Calculated properties

Calculations on SnPbH4 (space group P4/nmm) with rVV10 yield a calculated energy band gap of 0.0 eV. Calculations on MgZn3O4 (space group Cm) with GLLB-SC yield a calculated energy band gap of 3.1 eV. Experimentally, MgZn3O4 (alloy, P63mc) has a band gap of 3.83 eV (film, optical absorption). Calculations on Pb3S2Se (space group P-3m1) with r2SCAN+rVV10 yield a calculated energy band gap of 0.5 eV. With optB88-vdW, we obtain for Cd4PbSe5 (space group I4/mmm) (at 3 gigapascals) a calculated energy band gap of 0.0 eV. Calculations on MoPtS4 (space group P-3m1) with rev-vdW-DF2 yield a calculated energy band gap of 0.0 eV. Calculations on Al3BAs4 (space group R3m) with PBEsol yield a calculated energy band gap of 0.4 eV. Calculations on an atomically thin sheet of Mo3TiS6Se2 with HSE06 (remark: doubtful: the step to a band edge, which was taken from another method's bands, may not hold here) yield a calculated energy band gap of 0.4 eV. Calculations on VTaO5 (space group Cmcm) with PBE+U yield a calculated energy band gap of 1.0 eV.